Calculated properties

Crystal, Space group, Case, Method, Remark, Mean atomic volume [A^3/atom], measured
SrO3, "Aea2, no. 41", -, optB88-vdW, -, 14.6, -
VZrTaO6, "P42nm, no. 102", -, r2SCAN meta-GGA, -, 11.7, -
TlAsSe2, R3m, -, WC, -, 24.8, "TlAsSe2 (P21/c): volume 27.29 Å³/atom (293 K, diffraction)"
ordered ScSi1.5Ge0.5, "R-3m, no. 166", -, MACE-MPA-0 (machine-learned potential), -, 17.4, -
HfPb2, "Cmcm, no. 63", -, MACE-MPA-0 (machine-learned potential), -, 25.3, -
BAl3Sb4, "R3m, no. 160", at 1.5 GPa, DFT-LDA, -, 25.4, -
AlB4N5, "R3m, no. 160", +0.5% biaxial strain in the (0001) plane, GFN1-xTB (tight binding), -, 7.0, -
Ag10PtAu, "Fmmm, no. 69", -, HSE06 hybrid DFT, -, 17.4, -
In2SnTeO8, Cmmm, at 4 GPa, DFT (PBEsol), -, 12.2, -
B7P2As3Sb2, "R3m, no. 160", +1.2% biaxial strain in the (11-20) plane, r2SCAN meta-GGA, -, 14.6, -
TiTaAl2, "P2/m, no. 10", -, PET-MAD-S 1.6 (machine-learned potential), -, 16.6, -
W5TiN6, "P3m1, no. 156", -, r2SCAN meta-GGA, -, 11.7, -
ordered Cd0.2Zn0.8Te, "P3m1, no. 156", +1% biaxial strain in the (0001) plane, r2SCAN meta-GGA, -, 30.3, -
Sn3ZnO4, "Amm2, no. 38", -1% biaxial strain in the (001) plane, rVV10, -, 18.2, -
TiW2MoSi8, "Cmmm, no. 65", -, r2SCAN+SOC, -, 13.5, -
NaAgLiSb, "P63mc, no. 186", -0.5% biaxial strain in the (0001) plane, DFT (PBEsol), -, 21.1, -
TiTaNb2, "F-43m, no. 216", -, HSE06 hybrid DFT, -, 17.7, -
MgSbO2F, "P21/m, no. 11", -, r2SCAN+rVV10, -, 13.1, -
LuCuGa, "P63/mmc, no. 194", -, r2SCAN+SOC, -, 17.8, -
Pd9MgZn2, "P-3m1, no. 164", -, AM05, -, 14.4, -
ordered InGa0.5Al0.5O3, "P-6m2, no. 187", at 5 GPa, PET-OMAD-S (machine-learned potential), -, 11.0, -
L10 VPt, -, +4.5% biaxial strain in the (100) plane, SCAN, -, 14.6, unstrained VPt (P4/mmm): volume 14.08 Å³/atom (diffraction)
CoAgInSe3, Cm, -, r2SCAN meta-GGA, not the ground state, 25.7, -
NiPtCuAl, Pmmm, -, HSE06 hybrid DFT, -, 12.6, -
WCo4Al3, "I4/mmm, no. 139", -, HSE06 hybrid DFT, -, 12.1, -
Ba2SrCdS4, "P2/m, no. 10", -, MACE-MPA-0 (machine-learned potential), -, 28.8, -
ZnAl2SnN4, I-4, -, PET-MAD-S 1.6+D3(BJ) (machine-learned potential), -, 11.7, -
BeCdSn2SbAs3, Cm, -, DFT (PBEsol), -, 26.1, -
ordered HgS0.2Se0.2Te0.6, "R3m, no. 160", -1% uniaxial strain along [0001], DFT-LDA, -, 30.7, -
In3Al3P5Bi, "Cm, no. 8", -, PET-OMat-S (machine-learned potential), -, 25.3, -
blue gold (AuIn2), -, +0.75% uniaxial strain along [110], revTPSS, -, 23.3, unstrained AuIn2 (Fm-3m): volume 22.91 Å³/atom (diffraction)
TiPtS2Se2, "P3m1, no. 156", -2% uniaxial strain along [1-100], rVV10, -, 21.1, -